First-principles data

crystal & symmetry & functional & result & experiment \\
\hline
LiGe$_2$N$_3$ & Cmc2$_1$ & HSE06+D3(BJ) & calculated largest E$_g$ near the Fermi energy 4.418 eV; calculated energy of the lowest unoccupied state relative to the highest occupied state 4.418 eV & optical gap = 3.9 eV (at room temperature, by diffuse reflectance, on a powder) \\
AuCoAs$_2$ & P$\bar{3}$m1 & SevenNet-l3i5 (machine-learned potential) & lowest zone-center optical phonon frequency (negative if imaginary) 30.26 1/cm & - \\